Simulation summary

[DFT (PBEsol)] BaSrTi2O6 (barium strontium titanium oxide) in P4/mmm, tetragonal, +2.4% biaxial strain in the (100) plane: strain energy E_s = 14.35 meV per atom, average of the two in-plane principal stresses (tension taken as positive) = 7.775 GPa
[DFT-LDA] antifluorite K2PtBr6, -1.5% biaxial strain in the (001) plane (remark: doubtful): average electronic part of the relative permittivity = 5.124, n_∞ (orientational average) = 2.264
[r2SCAN meta-GGA] vacancy-ordered double perovskite Cs2SnCl6 in Fm-3m, cubic, +1.5% biaxial strain in the (001) plane: mass per unit volume = 3.416 g cm⁻³, avg. NN distance r_NN = 2.732 angstrom, shortest Cl–neighbor distance in the first coordination shell = 2.449 angstrom, distance from chlorine to the furthest atom in its first coordination sphere = 2.458 angstrom, strain along the (001) plane normal = -1.435 %
[MACE-MPA-0 (machine-learned potential)] Ba2ZrTiO6 (barium zirconium titanium oxide) in Fm-3m, cubic: cell volume per atom = 14.2 A^3/atom
[DFT (PBE)] PtAl2 intermetallic in P4/mmm, tetragonal: N(E) within ~0.2 eV of E_F = 0.425 states/eV per atom, average Fermi velocity = 8.146 10⁵ m/s
[DFT (PBE)] CaMgNH in I4_1md, tetragonal, -1.5% biaxial strain in the (100) plane: unit cell dimension c = 9.967 angstrom, mass per unit volume = 2.484 g cm⁻³, avg. NN distance r_NN = 2.201 angstrom, shortest Ca–neighbor distance in the first coordination shell = 2.287 angstrom, distance from calcium to the furthest atom in its first coordination sphere = 2.657 angstrom, strain along the (100) plane normal = 0.693 %
[rSCAN] FeCl3 (iron chloride), nanosheet (remark: not the ground state): magnetization M = 1.25 μB per atom
[r2SCAN meta-GGA] beta-LiAg in Pm-3m, cubic: ν_H = 0.363
[rVV10] CrPtS4 (chromium platinum sulfide) in P2/m, monoclinic, +1% biaxial strain in the (100) plane: cell volume per atom = 18.5 A^3/atom
[DFT (PBEsol)] Hf2SnGeO8 in Cmmm, orthorhombic: cell volume per atom = 11.6 A^3/atom
[MACE-MPA-0 (machine-learned potential)] Ni4AgAuSn2 intermetallic in P4/mmm, tetragonal, -0.75% biaxial strain in the (001) plane: cell volume per atom = 14.7 A^3/atom
[rev-vdW-DF2] Ta2Si4C3Ge3 in P3m1, trigonal: ΔH_f = 0.14 eV atom⁻¹
[HSE06@PBE] Hf3GeO8 in P-43m, cubic, +1% biaxial strain in the (111) plane: computed minimum vertical band gap = 6.185 eV
[DFT-LDA] TiO (titanium oxide) in P4_2/mmc, tetragonal, at 10 GPa: cell volume per atom = 11.2 A^3/atom; vs experimental value: TiO (Fm-3m) at ambient pressure: volume 9.11 Å³/atom (diffraction)
[DFT (PBE)] La2AlGaO6 (lanthanum aluminum gallium oxide) in R-3, rhombohedral: average electron effective mass = 1.99 m0
[GFN1-xTB (tight binding)] TiS3 in P21/m, -1.5% biaxial strain in the (001) plane (remark: doubtful): strain energy E_s = 3.697 meV per atom, average of the two in-plane principal stresses (tension taken as positive) = -2.478 GPa
[PET-MAD-S 1.6 (machine-learned potential)] K2ZrWO6 (potassium zirconium tungsten oxide) in P4/mmm, tetragonal, -2.4% biaxial strain in the (100) plane: cell volume per atom = 12.8 A^3/atom
[r2SCAN meta-GGA] ScIn2AlO6 (scandium indium aluminum oxide) in R3, rhombohedral (remark: doubtful): direction-averaged hole mass m_h (harmonic mean) = 2.293 m0
[DFT (PBE)] GeSi3O8 in C2/m, monoclinic: computed band gap = 3.91 eV
[revPBE] AlGa5P6 (aluminum gallium phosphide) in Cm, monoclinic (remark: doubtful: it includes the strain energy of another functional's geometry): ΔH_f = -0.42 eV atom⁻¹
[WC] CaCu3Zn2 intermetallic in Cmmm, orthorhombic, -1% biaxial strain in the (010) plane: cell volume per atom = 15.2 A^3/atom
[DFT-LDA] Cd2MnTe3 (cadmium manganese telluride) in Cm, monoclinic, +2% uniaxial strain along [010]: average electron effective mass = 0.13 m0
[EAM (force field)] Pd2CuAl intermetallic in P-6m2, hexagonal, at 4 GPa (remark: doubtful: it relaxed to a cell whose proportions differ from the given one's by over 8%): cell volume per atom = 14.2 A^3/atom
[DFT-LDA] ScVTe4 (scandium vanadium telluride) in P-6m2, hexagonal: N(E) within ~0.2 eV of E_F = 0.691 states/eV per atom, spin polarisation near the Fermi level = -4.49 %, maximum atom-resolved spin moment = 0.794 μB
[DFT (PBE)] BaPbSn2O6 (barium lead tin oxide) in Amm2, orthorhombic: computed band gap = 0.85 eV
[r2SCAN meta-GGA] CsNaSe in F-43m (remark: doubtful): lowest ω_opt(Γ) (< 0 if imaginary) = 89.74 1/cm
[MACE-MPA-0 (machine-learned potential)] Co2GeSi2 in I4/mmm, tetragonal: elastic stiffness constant C44 = 33.77 GPa
[Tersoff (force field)] SiGe in Pmma, orthorhombic, -3% biaxial strain in the (010) plane: lowest ω_opt(Γ) (< 0 if imaginary) = 173.9 1/cm
[DFT-LDA] Fe3Co intermetallic in Cmmm, orthorhombic, +0.75% uniaxial strain along [001]: magnetization M = 1.98 μB per atom; vs experimental value: unstrained Fe3Co (phase not stated): saturation moment per atom 2.5 μB (approximate peak value of Fe-Co alloys near this composition)
[DFT (PBE)] ZrCo3B2 (zirconium cobalt boride) in P6/mmm, hexagonal: cell volume per atom = 10.3 A^3/atom; vs experimental value: volume 10.39 Å³/atom (diffraction)
[DFT-LDA] RhCo3 intermetallic in P2_1/m, monoclinic, -4.5% biaxial strain in the (100) plane (remark: doubtful): strain energy E_s = 64.61 meV per atom
[DFT (PBE)] Cd2TiO4 (cadmium titanium oxide) in Pbam, orthorhombic (remark: without LO-TO splitting): highest optical phonon frequency at Γ = 621 1/cm